| crystal | symmetry | case | method | remark | result | experiment |
|---|---|---|---|---|---|---|
| SrAuGa | Imm2, no. 44 | - | r²SCAN | - | ΔH_f -0.7 eV atom⁻¹ | - |
| actinium nitride | Fm3̄m, no. 225 | - | r²SCAN | - | bulk modulus K 112 GPa | - |
| Ca2Mn3O8 | C2/m | - | Boltzmann equation in the hybrid HSE06 | without scattering by spins | ratio of κ_L along the most conductive direction to that along the least conductive at 300 K (Boltzmann transport, HSE06) 1.77; lattice thermal conductivity along the least conductive direction at 300 K (BTE, HSE06) 11.99 W/mK; HSE06-BTE ⟨κ_l⟩ at 300 K 17.06 W/mK; average lattice thermal conductivity at 300 K for a grain size of 50 nm (HSE06) 7.9 W/mK | - |
| chalcopyrite copper aluminum sulfide | - | - | r²SCAN | - | max. principal κ_L (300 K, BTE, r2SCAN) 7.12 W/mK | - |
| Sr5Sb2O2 | Ima2 | - | G0W0 from r2SCAN | - | electron energy at the onset of rapid impact ionization from G0W0 5.37 eV; calculated G0W0 quasiparticle gap used in the ionisation rate calculation 2.53 eV; onset of fast hole impact ionization (II) in one-shot GW 7.9 eV; G0W0 quasiparticle lifetime of electrons 15 eV above the conduction band minimum 0.43 fs | - |
| scheelite-type BaMoO4 | I41/a | - | r2SCANh | - | volume per atom 17 Å^3/atom | volume = 16.67 Å³/atom (298 K, diffraction) |
| Y3TaO7 | C2221 | - | r2SCAN with the gap of HSE06, with independent particles | - | largest principal value of the long-wavelength refractive index n_∞ 2.00; effective single-oscillator energy 9.9 eV | - |
| CaScPt₂ | P4/mmm, no. 123 | - | r²SCAN | - | ΔH_f -1.2 eV atom⁻¹ | - |
| PaMoO₅ | C2/c, no. 15 | - | HSE | - | maximum on-site magnetic moment 0.46 Bohr magnetons; magnetization 0.00 T; ferromagnetic stabilization energy relative to the lowest competing magnetic order -37 meV per magnetic atom | - |
| silicon monotelluride | Cmc2₁, no. 36 | - | r2SCAN+rVV10 | - | BTE-calculated LTC along the a axis at 300 K using r2SCAN 13.23 W/mK; lattice thermal conductivity along the b axis at 300 K (BTE, r2SCAN) 1.57 W/mK; c-axis lattice thermal conductivity at 300 K from the Boltzmann transport equation with r2SCAN 13.85 W/mK; cutoff MFP giving half of the total lattice thermal conductivity at 300 K by the BTE with the r2SCAN meta-GGA 27.7 nm; average LTC at 300 K excluding isotope scattering, from r2SCAN Boltzmann transport calculations 10.06 W/mK; 4ph scattering rate Γ_4ph normalised by the total rate for heat-carrying modes at 300 K (BTE with r2SCAN force constants) 9.8 % | - |
| ScCoGe | Pnma, no. 62 | - | r²SCAN | - | total magnetic moment per atom 0.0 μ_B/atom | - |
| Ca₂Cu₃O₅ | Cmmm, no. 65 | - | r2SCAN+U with independent particles and r2SCAN+U's gap, where absorption reaches 1 per μm | by direct transitions alone, 0.48 eV above the indirect gap | photon energy at α = 1 × 10⁴ cm⁻¹ 1.77 eV | - |
| chalcopyrite-type CuPN₂ | - | - | PBEsol, with HSE06's band energies | - | acoustic phonon contribution to electron resistivity (to the nearest 5%) 5 %; electron transport relaxation time τ_e 160 fs; mobility of electrons along the most favourable axis, calculated with full matrix elements 740 cm² V⁻¹ s⁻¹; n-type Seebeck coefficient magnitude predicted by that model for 10¹⁸ carriers/cm³ 320 μV K⁻¹; m*_DOS (electrons, HSE06 bands) 0.39 m₀; acoustic scattering fraction of the p-type resistivity ρ_ac/ρ (nearest 5%) 10 % | - |
| CaTi₂SnO₆ | Pmc2₁, no. 26 | - | r2SCAN+rVV10 | - | shear modulus 55 GPa; Young's modulus E 146 GPa | - |
| CaAgAs | Pnma, no. 62 | temperature: 300 | HSE | - | highest principal lattice thermal conductivity at 300 K from the Peierls–Boltzmann equation with the HSE06 hybrid functional 1.54 W/mK; isotopically pure mean κ_L at 300 K (HSE06, BTE) 1.31 W/mK; Γ_4ph/Γ_total of heat-carrying modes (300 K, BTE, HSE06) 10.0 %; thermal-conductivity-weighted median phonon mean free path at 300 K from HSE06 BTE calculations 32.6 nm; κ_L along a at 300 K (HSE06, BTE) 1.19 W/mK; HSE06 phonon thermal conductivity in the b direction at 300 K from Boltzmann transport theory 1.54 W/mK | - |
| Gd2Ni2O5 | C2/c | - | r²SCAN | - | volume per atom 12 Å^3/atom | - |
| TaAl | P4/mmm, no. 123 | (1 0 0) surface plane | r²SCAN | - | vacuum work function 3.8 eV | - |
| murdochite-type Ni₆MnO₈ | Fm3̄m, no. 225 | - | r2SCAN+U, Reuss's bound at 300 K | - | bulk modulus at 300 K (Reuss average, r2SCAN+U) 176.6 GPa | - |
| wurtzite-derived cadmium germanium nitride | - | - | G0W0 from r2SCAN | - | offset of the lowest direct bandgap above the fundamental bandgap in one-shot GW before excitonic corrections 0.04 eV | - |
| NbPS | Immm | - | r²SCAN | - | phonon-limited resistivity at 300 K along the most conductive direction (r2SCAN) 75.21 μΩ cm | - |
| ordered inverse spinel zinc orthostannate | P4₁22, no. 91 | (2 1 0) surface plane | r²SCAN | - | surface formation energy 1.4 J m⁻² | - |
| Sc₂OsZn | P4/mmm, no. 123 | - | r²SCAN | - | volume per atom 18 Å^3/atom | - |
| AuCrTe4 | P2/m | - | phonons alone in PBEsol, with the spins held in order, at 300 K | - | phonon-limited electron MFP at 300 K 8.7 nm; intrinsic (phonon-limited) resistivity ρ at 300 K 101.68 μΩ cm | - |
| Sc₂OSe₂ | C2/m, no. 12 | - | HSE | - | volume per atom 20 Å^3/atom | - |